DFT results

With LDA, we obtain for a two-dimensional crystal of CdCl2-type cobalt dichloride (layer count 1) a largest spin moment on one atom of 2.407 μB.

In experiments on bulk WMoSe4 (alloy, P63/mmc), the smallest direct gap is 1.6 eV (80 K, reflectance). Calculations on a sheet of WMoSe4 (space group Pmma) (2 layers) with HSE06@PBE yield a calculated smallest direct gap of 1.754 eV.

Calculations on a two-dimensional crystal of In$_{2}$GaS$_{3}$ with PBEsol (remark: doubtful) yield an ionization potential of 6.22 eV.

With PBE, we obtain for the Fe$_{2}$Ni$_{3}$ (001) surface (space group Immm) (slab thickness = 19.0 Å) a mean distance to the nearest neighbour of 2.473 Å, a distance between the film's outermost nuclei of 17.53 Å and a shortest distance between two atoms of 2.443 Å.

Calculations on BaSrCa$_{2}$Ti$_{4}$O$_{12}$ (space group I4/mmm) with SevenNet-0+D3(BJ) (machine-learned potential) yield a highest zone-centre vibration of the computed cell of 841.2 cm⁻¹.

With PBE, we obtain for a gallium dopant on a silicon site (site 1 of 2) in HfSiC$_{2}$ (space group P3m1) (x_Ga = 25%) a calculated gap between filled and empty levels of 0.000 eV.

As measured, bulk Bi2Se3 (tetradymite, R-3m) has a band gap of 0.27 eV (298 K). With WC, we obtain for the (100) surface of Bi$_{2}$Se$_{3}$ (bismuth triselenide) (space group Pnma) (slab thickness = 5.8 Å) a calculated band gap of 0.93 eV.

With PBEsol, we obtain for Sc2InN3 (space group P21/m) a volume of 11.6 Å³/atom.

Calculations on the (11-20) surface of Ga2AlN3 (space group P3m1) (9.5 Å film) with HSE06@PBE yield an electron affinity of 3.47 eV.

Calculations on the vacancy-ordered double perovskite potassium bromoplatinate (111) surface (slab thickness = 17.3 Å) with SCAN yield a calculated band gap of 1.57 eV.

Calculations on Hf$_{3}$Ru$_{3}$BiAsP (space group P$\bar{6}$) with PET-OMat-S (machine-learned potential) yield a shear modulus (Hill average) of 61.30 GPa, a Young's modulus (Hill average) of 161.9 GPa, a highest zone-centre vibration of the computed cell of 338.8 cm⁻¹, an energy of mixing from Hf3Ru3BiAs2 and Hf3Ru3BiP2 in the P3 structure of -11.55 meV/atom, a Poisson's ratio (Hill average) of 0.321 and a longitudinal speed of sound in a polycrystal of 4.350 km/s.

With PBE, we obtain for the (110) surface of NbAs (niobium arsenide) (space group I4$_{1}$md) (slab thickness = 7.3 Å) (remark: doubtful: it includes the strain energy of another functional's geometry) a surface energy of 1.85 J/m2.